Benchmark for Lu2O2Se (P-3m1)

Lattice constant a. Calculations give 3.716 Å with PBEsol, 3.759 Å with HSE06 and 3.742 Å with r²SCAN. In the lab it is 3.741 Å (single crystal, 100 K, single-crystal X-ray diffraction).

Lattice constant c. Calculations give 6.639 Å with PBEsol, 6.681 Å with r²SCAN and 6.71 Å with HSE06. In the lab it is 6.674 Å (single crystal, 100 K, single-crystal X-ray diffraction).